First-principles data

PET-OMat-S+D3(BJ) (machine-learned potential) predicts that rhombohedral Hg2NBr [R3m] (at 8 GPa) has a lowest Γ-point phonon frequency excluding acoustic modes (imaginary reported as negative) of 17.54 1/cm.

GFN1-xTB (tight binding) predicts that monoclinic In6P5As [Cm] has a volume of 27 Å³/atom.

GFN1-xTB (tight binding) predicts that zincblende AlP (+0.8% biaxial strain in the (110) plane) has an E_strained − E_unstrained of 1.155 meV atom⁻¹ and a half-trace of the in-plane stress tensor (compression negative) of 1.050 GPa.

DFT (PBE) gives trigonal Na2SeO [P31m] a heat of formation of -1.0 eV/atom.

DFT-LDA gives GeSnO2 [P4mm] a volume of 15 Å³/atom.

Stillinger-Weber (force field) predicts that rhombohedral ordered CdS0.25Se0.25Te0.5 [R3m] has a single-crystal elastic constant C44 of 23.66 GPa, a VRH Poisson's ratio of 0.278, a longitudinal sound speed in the polycrystalline material of 3.798 km s⁻¹, a polycrystalline shear wave velocity of 2.106 km s⁻¹ and a Debye temperature (elastic) of 225.0 K.

r2SCAN+D3(BJ) gives monoclinic VMo2WSe8 [Pm] a heat of formation of -0.6 eV/atom.

DFT (PBE) predicts that a 2D sheet of GaTe (+3% uniaxial strain in its plane, at right angles to a shortest lattice vector) (remark: doubtful) has a conduction-band effective mass of 0.29 mₑ.

PBE+D3(BJ) gives hexagonal SnNaP [P6_3mc] a volume of 25 Å³/atom.

DFT (PBE) gives orthorhombic ordered In0.5Al0.5BP2 [Amm2] (-1% uniaxial strain along [001]) a conduction-band effective mass of 0.57 mₑ.

CHGNet 0.3.0 (machine-learned potential) predicts that cubic Li3Bi [Fm-3m] (-1.2% biaxial strain in the (001) plane) has a volume of 20 Å³/atom.

DFT (PBE) predicts that A15 Ta3Sb has a density of 14.85 g/cc, a mean nearest-neighbour distance of 2.727 Å, a unit-cell parameter a of 5.297 Å and a mean distance between the tantalum site and the 14 closest atoms of 3.078 Å. Measurements on Ta3Sb (Pm-3n) find a = 5.274 Å (295 K, powder XRD).

DFT (PBEsol) predicts that orthorhombic MnCrAs2 [Pmc2_1] has a net magnetization of 0.8 μ_B/atom.

DFT (PBE) gives tetragonal ordered Sn0.5Ge0.5O2 [I-4m2] (+2.4% uniaxial strain along [001], other dimensions held) an E_strained − E_unstrained of 4.296 meV atom⁻¹ and a tension-positive uniaxial stress of 4.929 GPa.

SevenNet-0 (machine-learned potential) gives w-BN a lowest Γ-point phonon frequency excluding acoustic modes (imaginary reported as negative) of 431.7 1/cm.

DFT-LDA gives cubic FeZn2Si [Fm-3m] (remark: not the ground state) a net magnetization of 0.3 μ_B/atom.

PET-MAD-S 1.6 (machine-learned potential) gives TaNbP2 [Imm2] (+2% biaxial strain in the (001) plane) a volume of 16 Å³/atom.

DFT (PBE) gives orthorhombic AlPdTiAs [Pmn2_1] (-0.8% uniaxial strain along [010]) a density of states within about 0.2 eV of the Fermi energy of 0.620 states/eV per atom, an E_strained − E_unstrained of 0.395 meV atom⁻¹ and a tension-positive uniaxial stress of -0.851 GPa.

SevenNet-0+D3(BJ) (machine-learned potential) predicts that tetragonal perovskite TiBaO3 (+2.4% uniaxial strain along [001]) has an E_strained − E_unstrained of 1.407 meV atom⁻¹ and a tension-positive uniaxial stress of 1.353 GPa.

DFT-LDA predicts that CuAu-ordered Ga2SbAs [P-4m2] (-0.8% biaxial strain in the (110) plane) has a volume of 25 Å³/atom.

PET-MAD-S 1.6 (machine-learned potential) gives hexagonal Zn3MgB [P6/mmm] (at 6 GPa) a volume of 13 Å³/atom.

r2SCAN+rVV10 gives hexagonal CrMoS4 [P-6m2] a lowest Γ-point phonon frequency excluding acoustic modes (imaginary reported as negative) of 32.90 1/cm.

DFT (PBE) predicts that sinoite (Si2N2O) (+2.4% biaxial strain in the (010) plane, other dimensions held) has a conduction-band effective mass of 0.45 mₑ.

PET-MAD-S 1.6 (machine-learned potential) gives YCd2 [P6/mmm] (+1.5% biaxial strain in the (11-20) plane) an E_strained − E_unstrained of 3.443 meV atom⁻¹ and a half-trace of the in-plane stress tensor (compression negative) of 1.470 GPa.